Simulation summary

WC run on hcp Ni finished: electronic density of states near the Fermi level (within about 0.2 eV) = 2.050 states/eV per atom, ⟨v_F⟩ = 1.961 10⁵ m/s, spin polarization near the Fermi level = -83.58 %, max. atomic spin moment m_s = 0.698 μB; vs experiment: Ni (Fm-3m): ordered moment = 0.6 μB (for Ni, reduced to saturation at 0 K)
DFT (PBEsol) run on hexagonal NbMoAs2 [P-6m2] finished: electronic density of states near the Fermi level (within about 0.2 eV) = 0.705 states/eV per atom
DFT (PBEsol) run on tetragonal YGaN2 [P4/mmm] (remark: doubtful) finished: electronic density of states near the Fermi level (within about 0.2 eV) = 0.144 states/eV per atom
DFT (PBEsol) run on cubic InS [Fm-3m] finished: electronic density of states near the Fermi level (within about 0.2 eV) = 0.490 states/eV per atom, ⟨v_F⟩ = 7.774 10⁵ m/s